Q: What does PBEsol give for Mn_Zn in Cd2ZnTe3 (I-4m2) (1 in 5)?
A: The largest spin moment on one atom is 4.152 μB.

Q: What does LDA give for an isolated sheet of chromic bromide (CrBr3) (R-3) (1 layer)?
A: The largest spin moment on one atom is 2.986 μB.

Q: What does PBE give for Mo_Mn in CsCl-type VMn (12.5% Mo) (remark: doubtful)?
A: The largest spin moment on one atom is 0.439 μB.

Task: estimate the HSE06 result for MgGeFe4O8 (F-43m).
Answer: largest spin moment on one atom 3.796 μB

Q: What does B3LYP give for neutral V_Si in Li4Mg2SiSn (Cmm2) (32-atom cell)?
A: The largest spin moment on one atom is 0.000 μB.

Task: estimate the revPBE+D3(BJ) result for neutral V_In (site 1 of 3) in ordered In0.5Ga0.5As (P3m1) (48-atom cell).
Answer: largest spin moment on one atom 0.633 μB

As measured, CoC2N2S2 (C2/m) has an ordered moment of 3.02 μB (for Co, at 1.5 K, by neutron diffraction, on a powder).
Q: What does rVV10 give for CoC2N2S2 (C2/m)?
A: The largest spin moment on one atom is 0.754 μB.

Task: estimate the r2SCAN result for Sr2MnSnO6 (P-3m1).
Answer: largest spin moment on one atom 2.879 μB

Task: estimate the PBEsol+U result for LiCuPO4 (P-1).
Answer: largest spin moment on one atom 0.691 μB

Task: estimate the rev-vdW-DF2 result for C_N (site 5 of 6) in AlBN2 (Cm) (1 in 18).
Answer: largest spin moment on one atom 0.321 μB

Q: What does vdW-DF-C09 give for an isolated sheet of ReAg2Cl6 (R-3) (1 layer)?
A: The largest spin moment on one atom is 2.124 μB.

Task: estimate the optB88-vdW result for neutral V_Rb in rocksalt rubidium bromide (32-atom cell).
Answer: largest spin moment on one atom 0.116 μB

Q: What does HSE06 give for Ti2NbVO8 (P1)?
A: The largest spin moment on one atom is 1.446 μB.

Q: What does PBE give for neutral V_Al in Ga3AlP3As (R3m) (32-atom cell)?
A: The largest spin moment on one atom is 0.119 μB.

When KNiF3 (Pm-3m) is measured, the ordered moment is 1.9 μB (perovskite, for Ni, neutron diffraction).
Task: estimate the PBE result for cubic perovskite potassium trifluoronickelate (Pm-3m) (remark: not the ground state).
Answer: largest spin moment on one atom 1.742 μB

Task: estimate the LDA result for a sheet of rhombohedral CrCl3 (R-3) (1 layer).
Answer: largest spin moment on one atom 3.124 μB

Task: estimate the PBEsol result for N_O (4-fold site) in ordered Sn0.5Si0.5O2 (P-421m) (12.5% N) (remark: doubtful).
Answer: largest spin moment on one atom 0.472 μB

Task: estimate the PBEsol result for a (100)-oriented surface of CaCoNiAs2 (I-4m2) (6.0 Å film) (remark: doubtful).
Answer: largest spin moment on one atom 0.000 μB

Q: What does LDA give for BiFeO2S (P4mm)?
A: The largest spin moment on one atom is 3.750 μB.

Q: What does PBE give for neutral V_Ta in M'-type yttrium orthotantalate (24-atom cell) (remark: doubtful)?
A: The largest spin moment on one atom is 0.961 μB.

Task: estimate the PW91 result for CoSnO3 (R32).
Answer: largest spin moment on one atom 2.535 μB

Q: What does LDA give for RuFeCl6 (R3)?
A: The largest spin moment on one atom is 3.657 μB.

As measured, NiWO4 (P2/c) has an ordered moment of 2.25 μB (single crystal, for Ni, single-crystal neutron diffraction).
Task: estimate the PBE+U result for nickel tungsten oxide (NiWO4) (P2/c).
Answer: largest spin moment on one atom 1.758 μB

Q: What does PBEsol give for the (100) surface of Li2CrF6 (P42/mnm) (6.9 Å film)?
A: The largest spin moment on one atom is 1.621 μB.

Task: estimate the PBE+U result for an isolated sheet of Cr4O4BrCl3.
Answer: largest spin moment on one atom 2.946 μB

Experiment gives MnAl2O4 (spinel, Fd-3m) an ordered moment of 3.3 μB (for Mn, neutron diffraction).
Q: What does PBE give for MnAl2O4 (I41/amd)?
A: The largest spin moment on one atom is 3.865 μB.

Q: What does PBEsol give for AgInCr4Se8 (F-43m)?
A: The largest spin moment on one atom is 2.767 μB.

Q: What does r2SCAN+rVV10 give for a (11-20)-oriented surface of O3-type sodium thiochromite (R-3m) (3.5 Å film)?
A: The largest spin moment on one atom is 2.726 μB.

Task: estimate the PBE result for Pt_Co in CsCl-type SiCo (Pm-3m) (1 in 16).
Answer: largest spin moment on one atom 0.630 μB

Experiment gives CrSiTe3 (R-3) an ordered moment of 2.8 μB (rhombohedral van der Waals layered, single crystal, for Cr, 2 K, isothermal magnetization).
Task: estimate the PBE+D3(BJ) result for chromium silicon tritelluride (CrSiTe3) (R-3).
Answer: largest spin moment on one atom 2.815 μB

Task: estimate the LDA result for a neutral S-on-Mo antisite (site 4 of 4) in Mo4S5Se3 (P3m1) (36-atom cell).
Answer: largest spin moment on one atom 0.018 μB

Task: estimate the r2SCAN result for N substituting for O (2-fold site) in kalsilite (KAlSiO4) (P63) (12.5% N) (remark: doubtful).
Answer: largest spin moment on one atom 0.558 μB